| Crystal | Symmetry | Method | Remark | Calculated E_gap [eV] | measured |
|---|---|---|---|---|---|
| ScSbTe3 | R3m, No. 160 | hybrid DFT (HSE06) | - | 1.12 | - |
| CeHf7O16 | P1, No. 1 | hybrid DFT (HSE06) | - | 3.68 | - |
| SrV4O10 | P-1 | r2SCAN+U | - | 1.21 | - |
| K2NiF4-type Sr2ZrO4 | - | hybrid DFT (HSE06) | - | 4.74 | - |
| LiCa4B3N6 | Im-3m, No. 229 | hybrid DFT (HSE06) | - | 3.35 | - |
| Ag2HgSnSe2S2 | C2 | G0W0 with spin-orbit coupling | - | 0.65 | - |
| CuCd2InSe4 | I-42m | DFT (r2SCAN) | - | 0.29 | CuCd2InSe4 (alloy, F-43m): band gap = 1.05 eV |
| LiBeAsO4 | I-4, No. 82 | hybrid DFT (HSE06) | - | 6.62 | - |
| RbSrBr3 | Cmcm, No. 63 | r2SCAN+rVV10 | - | 5.09 | - |
| monoclinic lithium manganese(III) oxide | C2/m, No. 12 | hybrid DFT (HSE06) | - | 3.75 | - |
| Pr2Ir2Ga | C2/c, No. 15 | hybrid DFT (HSE06) | 4f levels left out | 0.00 | - |
| Ba(BrO3)2·H2O | C2/c | DFT (r2SCAN) | - | 4.82 | - |
| strontium metaniobate | Pbcn, No. 60 | hybrid DFT (HSE06) | - | 5.48 | SrNb2O6 (P21/c): band gap = 4.18 eV (powder, UV-vis diffuse reflectance absorption edge) |
| double perovskite calcium magnesium tungstate | - | DFT (r2SCAN) | - | 3.83 | - |
| magnesium oxide | Fm-3m, No. 225 | hybrid DFT (HSE06) | - | 6.54 | band gap = 7.5 eV (cubic) |
| C14H12O3N4 | P2_1, No. 4 | hybrid DFT (HSE06) | - | 2.50 | - |
| NiIrSi | Pnma | DFT-PBEsol | - | 0.00 | - |
| α-zinc thioaluminate | - | DFT (r2SCAN) | - | 2.92 | band gap = 3.5 eV (single crystal, 300 K, optical absorption edge) |
| Sb4Te2S | R-3m, No. 166 | hybrid DFT (HSE06) | - | 0.00 | - |
| K2Na(O2)2 | Ibam, No. 72 | DFT (r2SCAN) | - | 0.06 | - |
| TiMnSn4 | P6222 | DFT (r2SCAN) | - | 0.00 | - |
| Ag5Hg4P8Cl5 | C2/m, No. 12 | hybrid DFT (HSE06) | - | 1.96 | - |
| Er2OS2 | P2_1/c, No. 14 | hybrid DFT (HSE06) | 4f levels left out | 3.64 | - |
| SbI3Br2Cl6 | P-1, No. 2 | hybrid DFT (HSE06) | - | 2.09 | - |